First-principles data

cubic K2TeCl6 by PBEsol -> mean electron effective mass 0.51 m_e
Ba3PSb (Pmm2) by PET-OMAD-S (machine-learned potential) -> volume 46 Å³/atom
K3Cl2I (P-6m2), at 8 GPa by HSEsol -> calculated band gap 4.4 eV
CdSnO3 (R32) by PBE0@PBE -> calculated smallest direct gap 2.846 eV; vs observed: CdSnO3 (Pnma): band gap 3.0 eV (powder)
Ba3ZrHf2O9 (P4/mmm) by PBE+rVV10L -> calculated smallest direct gap 3.507 eV
Cu2InScO4 (P-3m1) by r2SCAN -> mean electron effective mass 0.52 m_e
SnWS2Se2, 2D slab by WC -> density of states within about 0.2 eV of the Fermi level 0.318 states/eV per atom
Hf2Ag (I4/mmm), at 1.5 GPa by PBEsol -> lattice constant a 3.166 Å, lattice constant c 11.73 Å, density 13.13 g/cm³, mean distance to the nearest neighbour 2.954 Å, shortest distance from Ag to its first shell of neighbours 2.954 Å, longest distance from Ag to its first shell of neighbours 3.166 Å
SnSi11 (C222), ε_biax = +1.5% in the (001) plane, all other strains zero by PET-MAD-S 1.6 (machine-learned potential) -> energy relative to the unstrained cell 5.000 meV/atom, mean in-plane stress, positive in tension 3.154 GPa
ScInGa2O6 (P-3m1) by r2SCAN -> calculated band gap 2.7 eV
cubic SrSnO3, uniaxial ε_[111] = +2%, ε⊥ = 0 by PBEsol -> energy relative to the unstrained cell 4.328 meV/atom, uniaxial stress, positive in tension 5.080 GPa
InN, under biaxial strain of -1.2% in the (0001) plane by PBEsol -> volume 15 Å³/atom; vs observed: unstrained InN (P63mc): volume 15.39 Å³/atom (diffraction)